Compound & Symmetry & System & Method & Remark & Result & experiment \\
\hline
ScTaSbP & P-6m2 & -1.2% uniaxial strain along [0001] & PBEsol & - & calculated energy band gap 0.00 eV & - \\
SnSiO4 & P21/c, #14 & -2.4% biaxial strain in the (001) plane & r²SCAN & - & conduction-band effective mass 0.33 m₀ & - \\
clausthalite (lead selenide) & - & -2% biaxial strain in the (111) plane & PET-OMAD-S (machine-learned potential) & - & total energy per atom referenced to zero strain 3.272 meV atom⁻¹; mean in-plane stress σ_∥ (positive = tensile) -0.944 GPa & - \\
Pb2BiTaO6 & Pmm2, #25 & - & rev-vdW-DF2 & - & atomic volume 17.0 Å³ per atom & - \\
CuBr-IV & P4/nmm & - & PBE+D3(BJ) & doubtful & length of lattice vector c 5.811 angstrom & - \\
HfTiO4 & Pc & -1.5% uniaxial strain along [001] & r²SCAN & - & total energy per atom referenced to zero strain 2.660 meV atom⁻¹; uniaxial tensile stress (negative in compression) -5.045 GPa & - \\
CdSiN2 & P-6m2, #187 & - & MACE-MPA-0 (machine-learned potential) & - & E_f 0.60 eV per atom & - \\
In2PbP2 & Cmcm & -1.6% uniaxial strain along [100] & PBE & doubtful: the k-mesh, or the interpolation on it, may be too coarse & electronic density of states near the Fermi level (within about 0.2 eV) 0.279 states/eV per atom & - \\
Ga3B2N5 & I-4m2, #119 & +3% shear strain between [001] and [110] & r²SCAN & - & calculated energy band gap 3.34 eV & - \\
MnSiCO & Cm & -1.5% biaxial strain in the (001) plane & PBE & - & total magnetic moment per atom 0.00 μ_B/atom & - \\
La2RuAlO6 & Fm-3m, #225 & - & MACE-MPA-0 (machine-learned potential) & - & Hill shear modulus 60.41 GPa; VRH-averaged elastic modulus E 164.0 GPa; elastic stiffness constant C11 321.3 GPa; elastic stiffness constant C12 127.4 GPa; elastic stiffness constant C44 43.58 GPa; Hill-averaged Poisson ratio 0.358 & - \\
Fe3Co2Pt & Cmmm, #65 & - & PBE & - & density ρ 10.68 g/cm^3; mean nearest-neighbour distance 2.494 angstrom; lattice parameter a 3.941 angstrom; lattice parameter b 11.65 angstrom; length of lattice vector c 3.253 angstrom; avg. NN distance at the Pt site (14 neighbors) 2.727 angstrom & - \\
Mg4Al6O12S & I-43m & on the lattice of Cd4Al6O12S & SevenNet-l3i5+D3(BJ) (machine-learned potential) & - & Hill shear modulus 43.93 GPa; VRH-averaged elastic modulus E 108.7 GPa; elastic stiffness constant C11 114.9 GPa; elastic stiffness constant C12 46.04 GPa; elastic stiffness constant C44 51.70 GPa; Hill-averaged Poisson ratio 0.237 & - \\
SiGe & Imm2, #44 & -0.75% biaxial strain in the (100) plane & GFN1-xTB (tight binding) & - & lowest zone-center optical phonon frequency (negative if imaginary) 79.99 cm-1 & - \\
Li2Ba2PAs & Pmm2, #25 & - & PBE & - & incompressibility 36 GPa & - \\
ZnCr2O4 & Fd-3m & -2.4% biaxial strain in the (001) plane & PBEsol & not the ground state; without LO-TO splitting & ω_max(Γ) 679 cm-1 & unstrained ZnCr2O4 (cubic spinel, Fd-3m): highest zone-centre phonon 688 cm⁻¹ (single crystal, 300 K, Raman scattering) \\
LuRh2InBi & I4mm & - & PBEsol & - & density ρ 10.38 g/cm^3; mean nearest-neighbour distance 2.690 angstrom; lattice parameter a 4.315 angstrom; length of lattice vector c 12.10 angstrom; avg. NN distance at the Lu site (16 neighbors) 3.505 angstrom & - \\
ZrMoN2 & P3m1 & on the lattice of TiMoN2 & r²SCAN & - & mean nearest-neighbour distance 1.929 angstrom; avg. NN distance at the Zr site (4 neighbors) 2.022 angstrom & - \\
Bi-2212 (Bi2Sr2CaCu2O8) & I4/mmm, #139 & - & MACE-MPA-0 (machine-learned potential) & doubtful: it includes the strain energy of another functional's geometry & E_f -1.80 eV per atom & - \\
SnTiO2Se & Pmm2, #25 & at 10 GPa & PBEsol & - & calculated energy band gap 0.00 eV & - \\
Co2Si & Fm-3m & spins alternating (001) planes & PBE & - & atomic volume 12.2 Å³ per atom & Co2Si (Pnma): volume 10.89 Å³/atom (diffraction) \\
KLaZr2O6 & I-42m, #121 & at 1.5 GPa & LDA & - & relative volume variation -0.833 % & - \\
Y2Sc3N5 & R-3m, #166 & - & PBEsol & - & E_f -1.96 eV per atom & - \\
ZnCl2 & R-3m & at 1.5 GPa & PET-MAD-S 1.6+D3(BJ) (machine-learned potential) & - & atomic volume 20.0 Å³ per atom & ZnCl2 (P21/c) at ambient pressure: volume 25.10 Å³/atom (diffraction) \\